{"compound": "cubic Ag₂GeLi", "space_group": "Fm-3m", "method": "DFT (LDA)", "calculated VBM–CBM gap [eV]": 0.00}
{"compound": "Ca2CuO2F2", "space_group": "I4/mmm", "method": "DFT-PBEsol", "remark": "without LO-TO splitting", "highest Γ-point phonon frequency [cm-1]": 687}
{"compound": "tetragonal GeSSb₂", "space_group": "I-42d", "method": "DFT (r2SCAN)", "enthalpy of formation [eV/atom]": 0.33}
{"compound": "cubic AlGa₃Ge₄Pt₄", "space_group": "P-43m", "system": "+2% strain along the [001] axis, no transverse cell relaxation", "method": "CHGNet 0.3.0 (machine-learned potential)", "remark": "without LO-TO splitting", "highest Γ-point phonon frequency [cm-1]": 189}
{"compound": "tetragonal BaLaNb₂O₆", "space_group": "P4/mmm", "method": "MACE-MPA-0 (machine-learned potential)", "elastic constant C44 [GPa]": 33.89, "νH": 0.358, "polycrystalline P-wave velocity [km/s]": 6.240, "transverse elastic wave velocity in the polycrystal [km/s]": 2.934, "Debye temperature derived from elastic moduli [K]": 409.1}
{"compound": "trigonal Al₃InN₄", "space_group": "P3m1", "system": "pressure: 16 GPa", "method": "DFT-PBEsol", "remark": "without LO-TO splitting", "highest Γ-point phonon frequency [cm-1]": 880}
{"compound": "tetragonal AlHg₃La", "space_group": "I4mm", "method": "DFT (r2SCAN)", "enthalpy of formation [eV/atom]": -0.41}
{"compound": "orthorhombic O₈PbSiSn₂", "space_group": "Cmmm", "method": "B1WC", "calculated VBM–CBM gap [eV]": 1.68}
{"compound": "Ti6TeSe3", "space_group": "Amm2", "method": "rev-vdW-DF2", "DOS within ~0.2 eV of EF [states/eV per atom]": 0.531}
{"compound": "orthorhombic As₅Ga₃In₂", "space_group": "Imm2", "method": "GFN1-xTB (tight binding)", "remark": "without LO-TO splitting", "highest Γ-point phonon frequency [cm-1]": 256, "lab value": "In0.4Ga0.6As (alloy, F-43m): highest zone-centre phonon = 260 cm⁻¹ (far-infrared reflectivity)"}
{"compound": "orthorhombic Au₃Cu₅", "space_group": "Cmmm", "system": "pressure: 3 GPa", "method": "BEEF-vdW", "DOS within ~0.2 eV of EF [states/eV per atom]": 0.305}
{"compound": "NiPt2Te6", "space_group": "R-3", "method": "DFT-PBEsol", "enthalpy of formation [eV/atom]": -0.36}
{"compound": "HgTe", "space_group": "P42/mnm", "method": "Stillinger-Weber (force field)", "max. Γ phonon freq. (computed cell) [cm-1]": 202.9}
{"compound": "orthorhombic Mg₅STe₄", "space_group": "Imm2", "method": "MS2", "remark": "doubtful: it includes the strain energy of another functional's geometry", "enthalpy of formation [eV/atom]": -1.04}
{"compound": "monoclinic Cd₃Nb₂O₈", "space_group": "C2/m", "method": "DFT (r2SCAN)", "theoretical density [g/cm³]": 5.806, "mean nearest-neighbour distance [Å]": 1.957, "a-axis lattice constant [Å]": 10.82, "unit cell dimension b [Å]": 6.564, "c-axis lattice parameter [Å]": 5.618, "cell angle beta (conventional cell) [degrees]": 111.1}
{"compound": "orthorhombic Ge₅Sn", "space_group": "Imm2", "system": "(010) in-plane biaxial strain of +4.5%", "method": "DFT (r2SCAN)", "mean atomic volume [Å³ per atom]": 26.6}